As measured, C4H8I4Sn (P-421c) has a volume of 19.25 Å³/atom (298 K, diffraction). According to r2SCAN+D3(BJ), C$_{4}$H$_{8}$I$_{4}$Sn [P-42$_{1}$c] has a volume of 18.7 Å³/atom.

At the MACE-MPA-0 (machine-learned potential) level, AgAuGa$_{4}$Pt$_{2}$ [Pm] shows a volume of 17.5 Å³/atom.

In experiments on unstrained ZnSiO3 (C2/c), the volume is 11.05 Å³/atom (diffraction). At the DFT (PBEsol) level, zinc metasilicate (ZnSiO$_{3}$) [R32] (-0.5% biaxial strain in the (0001) plane) shows a volume of 8.8 Å³/atom.

At the DFT (PBEsol) level, C$_{2}$Si$_{2}$Y$_{3}$ [I4/mmm] shows a volume of 17.4 Å³/atom.

According to r2SCAN+rVV10, Co$_{3}$MoW$_{2}$ [Pmm2] (at 3 GPa) has a volume of 12.7 Å³/atom.

According to MS-B86bl, CeCs$_{2}$I$_{6}$ [Fm-3m] has a volume of 57.4 Å³/atom.

At the r2SCAN meta-GGA level, Ga2TaNbO8 [Cmmm] (at 6 GPa) shows a volume of 10.6 Å³/atom.

At the r2SCAN meta-GGA level, CuIrMnTi [P4$_{2}$/mmc] (remark: doubtful) shows a volume of 13.7 Å³/atom.

At the DFT (PBEsol) level, Ag$_{2}$BeSnTe$_{4}$ [C2] shows a volume of 29.2 Å³/atom.

According to DFT (PBEsol), Mo$_{5}$Ti$_{3}$ [P4/mmm] has a volume of 15.3 Å³/atom.

At the r2SCAN meta-GGA level, ZrTi2PdNi3P4 [Pm] (+3% biaxial strain in the (001) plane) shows a volume of 14.7 Å³/atom.

According to r2SCAN+rVV10, NiO$_{8}$Pt$_{3}$ [P-3m1] (+0.75% biaxial strain in the (0001) plane) has a volume of 11.1 Å³/atom.

Experimentally, CaFeO6Si2 (C2/c) has a volume of 11.35 Å³/atom (diffraction). At the r2SCAN meta-GGA level, clinopyroxene CaFeO$_{6}$Si$_{2}$ (spins alternating (001) planes) shows a volume of 11.3 Å³/atom.

At the DFT (PBEsol) level, Au$_{2}$BaHfSe$_{4}$ [I222] shows a volume of 27.6 Å³/atom.

At the MACE-MPA-0 (machine-learned potential) level, Co$_{5}$Ge$_{2}$Ni$_{2}$Si$_{2}$ [P3m1] (-1% uniaxial strain along [11-20]) shows a volume of 11.8 Å³/atom.

At the PET-OMat-S (machine-learned potential) level, Ag$_{2}$LaZn [C2/c] shows a volume of 22.4 Å³/atom.